DFT results

According to WC, Mo4N3 (I4/mmm) has a density of states within about 0.2 eV of the Fermi level of 0.882 states/eV per atom.
According to GGA-PBEsol, hexagonal Ca3Ag3P2As (P-6) has a formation energy of -0.84 eV/atom.
At the DFT-LDA level, rhombohedral Ni2H (R-3m) (FM spin arrangement) shows a largest spin moment on one atom of 0.119 μB.
At the GGA-PBEsol level, monoclinic YSc2InN4 (P2/m) (uniaxially strained by -1% along [001]) shows a computed smallest direct gap of 0.744 eV.
According to PET-MAD-S 1.6+D3(BJ) (machine-learned potential), wurtzite AlSb (P63mc) (-0.75% biaxial strain in the (10-10) plane) has a volume of 28.8 Å³/atom. When unstrained AlSb (F-43m) is measured, the volume is 28.86 Å³/atom (diffraction).
According to MACE-MPA-0 (machine-learned potential), MgZn3O4 (P-4m2) (+4.5% uniaxial strain along [110]) has an energy relative to the unstrained cell of 5.273 meV/atom and a uniaxial stress, positive in tension of 3.201 GPa.
At the PBE+D3 level, CaMg2Sb2 (P-3m1) (-1.2% uniaxial strain along [1-100]) shows a volume of 28.4 Å³/atom. In the lab, unstrained CaMg2Sb2 (P-3m1) shows a volume of 28.51 Å³/atom (diffraction).
At the DFT-LDA level, W (Fm-3m) shows a density of states within about 0.2 eV of the Fermi level of 1.250 states/eV per atom and a mean Fermi velocity of 5.079 10⁵ m/s.
At the PBE+SOC level, tetragonal InNaO (P4/mmm) (+0.75% isotropic strain within the (001) plane) shows a density of states within about 0.2 eV of the Fermi level of 0.221 states/eV per atom and a mean Fermi velocity of 5.141 10⁵ m/s.
According to GGA-PBEsol, a free-standing 2D crystal of Re2Se3S (isotropic in-plane strain of -0.75%) has an energy relative to the unstrained cell of 2.286 meV/atom and a mean in-plane stress, positive in tension of -1.343 N/m.
According to DFT-LDA, trigonal WMoS3Se (P3m1) has a volume of 17.5 Å³/atom.
According to PET-OMAD-S (machine-learned potential), tetragonal Cs2SnBrI5 (I4mm) (remark: without LO-TO splitting) has a highest zone-center phonon of 182 cm-1.
At the MACE-MPA-0 (machine-learned potential) level, tetragonal TaNbCo6 (P4/mmm) shows a volume of 12.2 Å³/atom.
At the r²SCAN level, trigonal KMgNiO6I (P312) (+1.2% isotropic strain within the (0001) plane) shows a strain normal to the (0001) plane of -0.257 %.
According to GGA-PBE, Pb2HfTiO6 (P4/mmm) has a lattice constant a of 5.727 Å, a lattice constant c of 4.086 Å, a density of 9.128 g/cm³ and a mean distance to the nearest neighbour of 2.170 Å.
At the GGA-PBE level, trigonal Ge2Y2Te5 (P-3m1) shows an electron effective mass of 0.19 m_e.